First-principles data

GGA-PBEsol predicts that PtNi3 (space group Pmmm) has a net magnetic moment μ of 0.58 μB per atom. In the lab, Ni0.75Pt0.25 (alloy) shows a saturation moment per atom of 0.44 μB.
TPSS predicts that CuPt-ordered InGaSb2 (space group #160) (+2.4% biaxial strain in the (0001) plane) has a ΔE vs. the undeformed cell of 9.443 meV atom⁻¹ and a mean biaxial stress (tension positive) of 1.921 GPa.
PET-OMAD-S (machine-learned potential) predicts that TiTa7Al2C6 (space group #156) (-1.5% biaxial strain in the (0001) plane, other dimensions held) has a ΔE vs. the undeformed cell of 9.303 meV atom⁻¹ and a mean biaxial stress (tension positive) of -8.218 GPa.
GGA-PBE gives Ti4Ni3P8 (space group P-4m2) a volume per atom of 13.6 Å³/atom.
GFN1-xTB (tight binding) gives GeSi4 (space group #160) (-1% biaxial strain in the (10-10) plane) a directional harmonic mean hole mass ⟨1/mh*⟩⁻¹ of 0.277 m0, a ΔE vs. the undeformed cell of 2.271 meV atom⁻¹ and a mean biaxial stress (tension positive) of -1.644 GPa.
r²SCAN gives Sc5FeN6 (space group #164) (remark: doubtful: it includes the strain energy of another functional's geometry) a formation energy from the elements of -1.80 eV atom⁻¹.
GGA-PBEsol predicts that Ho2O2Te (space group #164) (on the lattice of Ho2O2Se) has a net magnetic moment μ of 1.56 μB per atom.
GGA-PBE gives GeF2 (space group #19) (remark: doubtful: it includes the strain energy of another functional's geometry) an energy per atom referenced to the Pnma structure of -15.53 meV atom⁻¹.
HSE06@PBE gives Mg2Zn3O5 (space group Imm2) (+3% biaxial strain in the (010) plane, other dimensions held) a computed minimum direct band gap of 3.062 eV. In experiments on Zn0.6Mg0.4O (alloy, wurtzite, P63mc), the optical gap is 4.35 eV (film, 298 K, direct-gap plot, excitonic edge, barrier layer, optical transmittance).
DFT-LDA gives NbVZn6 (space group P4/mmm) (+1.5% biaxial strain in the (001) plane) an average DOS within approximately ±0.2 eV of the Fermi level of 0.450 states/eV per atom.
SCAN predicts that InAlSb2 (space group #160) (+1.5% biaxial strain in the (0001) plane, other dimensions held) has a directional harmonic mean hole mass ⟨1/mh*⟩⁻¹ of 0.068 m0, a ΔE vs. the undeformed cell of 4.778 meV atom⁻¹ and a mean biaxial stress (tension positive) of 1.711 GPa.
GGA-PBEsol predicts that α-CsReO4 (space group I41/amd) has a volume per atom of 21.3 Å³/atom.
r²SCAN+rVV10 gives PAsO4 (space group #62) (-1.6% biaxial strain in the (001) plane) a volume per atom of 12.3 Å³/atom. Experimentally, unstrained PAsO4 (Pnma) has a volume of 12.71 Å³/atom (diffraction).
GGA-PBE predicts that InAl2P3 (space group #36) (-0.75% biaxial strain in the (001) plane) has a unit-cell edge length a of 11.86 Å, a b lattice parameter of 6.852 Å, a lattice parameter c of 6.566 Å, a theoretical density of 3.257 g/cm³, a mean nearest-neighbour (NN) spacing of 2.400 Å and a shortest center-to-vertex distance in the Al coordination polyhedron of 2.365 Å.
SevenNet-0 (machine-learned potential) predicts that Sn15C (space group Amm2) has a volume per atom of 33.8 Å³/atom.
DFT-LDA gives Al2SeS (space group #160) (remark: without LO-TO splitting) a highest-frequency Γ mode without LO–TO splitting of 475 cm⁻¹.